Q: What does rVV10 give for CaCl2 in Fm-3m?
A: The cell volume per atom is 25.0 Å3/atom.
In experiments on CaCl2 (Pnnm), the volume is 28.09 Å³/atom (diffraction).